Computed values

LDA gives a C substitutional on P (CP) (9-fold site) in MgCo6P4 (space group P-6m2) (1 out of 12) (remark: doubtful: it includes the strain energy of another functional's geometry) a substitution energy of 3.17 eV.
GGA-PBEsol predicts that a Sr substitutional on La (SrLa) (8-fold site) in La3Pd2Sn4 (space group C2/m) (1 out of 12) has a substitution energy of 0.41 eV.
r²SCAN predicts that RbNa2Au3Bi2 (space group R-3m) has a volume of 28.3 Å³ per atom.
r²SCAN gives Zr2BN (space group Cmcm) a density of states within about 0.2 eV of the Fermi level of 0.279 states/eV per atom.
GGA-PBEsol gives a (110)-oriented Pt7Sn3 surface (space group C2/m) (d_slab = 7.6 Å) a density of states within about 0.2 eV of the Fermi level of 0.488 states/eV per atom.
r²SCAN+SOC predicts that a Pt substitutional on Ir (PtIr) in IrCoGe4 (space group P4/mmm) (1 out of 4) (remark: doubtful: it includes the strain energy of another functional's geometry) has a substitution energy of -0.39 eV.
r²SCAN-L predicts that a (100) thin film of BaFeSi3 (approximately 8 Å thick, indexed in the ordered unit cell, with Cu on the outermost Fe sites) has a density of states within about 0.2 eV of the Fermi level of 0.491 states/eV per atom.
HISS+SOC predicts that a Mg substitutional on Ca (MgCa) in BaCaGe (space group Pnma) (1 out of 8) has a computed widest gap near the Fermi level of 0.774 eV and a computed gap between filled and empty levels of 0.774 eV.
r²SCAN gives a neutral Zr-on-Al antisite (ZrAl) (site 1 of 2) in PbAl2ZrO6 (space group R3) (70-atom supercell) a mean outward shift of the defect site's first shell of neighbours of 0.156 Å and a largest shift of a host atom of 0.200 Å.
r²SCAN gives Sr2Pt2InSn3 (space group Cm) a lattice constant a of 11.70 Å, a lattice constant b of 4.430 Å, a lattice constant c of 7.711 Å, a density of 8.613 g/cm³, a mean distance to the nearest neighbour of 2.889 Å and a β of the conventional cell of 90.59 °.
HSE gives a neutral I-on-Na antisite (INa) (site 1 of 2) in RbNa4I5 (space group C2/m) (30-atom supercell) (remark: doubtful) a computed widest gap near the Fermi level of 2.315 eV.
MACE-MPA-0+D3(BJ) (machine-learned potential) gives a (110)-oriented magnesium sulfate surface (space group I4_1/amd) (d_slab = 4.7 Å) a surface energy of 0.69 J/m².
r²SCAN gives a (110)-oriented K3NbSe2Te2 surface (space group Fmm2) (d_slab = 8.1 Å) an ionization energy of 5.42 eV.
LDA predicts that K3Ag3Sb2 (space group R-3m) has a computed widest gap near the Fermi level of 1.238 eV and a computed gap between filled and empty levels of 1.238 eV.
HSE predicts that a Ta substitutional on Zr (TaZr) in ScZrBi (space group I4/mmm) (1 out of 10) has a substitution energy of 0.76 eV.
PET-MAD-S 1.6 (machine-learned potential) predicts that Zr3Ti2N5 (space group Immm) has a lowest optical phonon at the zone centre (negative if imaginary) of 126.0 cm⁻¹.
GGA-PBEsol predicts that AgZnPS4 (space group I-4) has a mean electronic relative permittivity of 6.205, a long-wavelength refractive index (mean over directions) of 2.491 and a birefringence (extraordinary less ordinary index) of 0.036.
r²SCAN gives a neutral Cu-on-Al antisite (CuAl) (14-fold site) in YbCu4Al8 (space group Immm) (26-atom supercell) (remark: doubtful) a density of states within about 0.4 eV of the Fermi level of 0.690 states/eV per atom.
HSE predicts that Rb2NaMnF6 (space group I4/mmm) has a computed gap between filled and empty levels of 3.561 eV and a largest spin moment on one atom of 3.475 μB.
PET-OMAD-S (machine-learned potential) predicts that Hf2SiGe (space group P4/mmm) has a shear modulus (Hill average) of 53.45 GPa, a Young's modulus (Hill average) of 140.0 GPa, an energy of mixing from HfSi and HfGe in the Fm-3m structure of 3.937 meV/atom, a Poisson's ratio (Hill average) of 0.309, a longitudinal speed of sound in a polycrystal of 4.393 km/s and a transverse speed of sound in a polycrystal of 2.307 km/s.
r²SCAN+rVV10 gives a (001)-oriented Ti2Rh3 surface (space group I4/mmm) (d_slab = 22.4 Å) (remark: doubtful: it includes the strain energy of another functional's geometry) a surface energy of 2.02 J/m².
GGA-PBEsol gives CdHgSe2 (space group Cm) a volume of 28.5 Å³ per atom.
SevenNet-0 (machine-learned potential) predicts that Ni5Cu6 (space group C2/m) has a bulk modulus of 172 GPa.
GGA-PBEsol predicts that CdH2F4 (space group Fddd) has a computed band gap of 4.66 eV.
vdW-DF2 predicts that an atomically thin sheet of vanadium ditelluride (space group R3m) (4-layer slab) has a density of states within about 0.2 eV of the Fermi level of 0.331 states/eV per atom, a spin polarisation near the Fermi level of -50.58 % and a largest spin moment on one atom of 0.961 μB.
r²SCAN predicts that a neutral N interstitial defect (N_i) in LaAl2Si2 (space group P-3m1) (relative to the pure elements, supercell of 45 atoms) has a formation energy of -0.91 eV.
BEEF-vdW predicts that a Hg substitutional on Cu (HgCu) (site 1 of 2) in enargite-type Cu3SbS4 (1 out of 12) (remark: doubtful: it includes the strain energy of another functional's geometry) has a substitution energy of 0.75 eV.
vdW-DF-cx predicts that HfZrTiSe6 (space group P312) (remark: doubtful: it includes the strain energy of another functional's geometry) has an energy of mixing from Hf2TiSe6 and Zr2TiSe6 in the P-31m structure of -0.086 meV/atom.
r²SCAN+SOC gives a (100)-oriented Ga2AsSb surface (space group P2_1) (d_slab = 11.4 Å) (remark: doubtful: it includes the strain energy of another functional's geometry) a surface energy of 0.19 J/m².
r²SCAN+SOC predicts that a (100)-oriented IrPdZnSn surface (space group I-4m2) (d_slab = 12.4 Å) has a work function of 4.60 eV.
PBE0 gives a Cu substitutional on Ti (CuTi) in titanium dioxide-II (1 out of 8) a computed widest gap near the Fermi level of 2.114 eV, a computed gap between filled and empty levels of 1.431 eV, a net spin moment of the cell of 1 μB and a largest spin moment on one atom of 0.495 μB. Experiment gives TiO2 (Pbcn) a band gap of 3.18 eV (powder, nanostructure, valence-loss EELS and UV-VIS diffuse reflectance).
r²SCAN predicts that a P substitutional on Te (PTe) (site 1 of 4) in Cd4ZnSTe4 (space group R3m) (1 out of 16) has a lattice constant a of 4.432 Å, a lattice constant c of 54.95 Å, a mean distance from the doped site to its 4 nearest neighbours of 2.497 Å and a change in volume per atom of -2.009 %.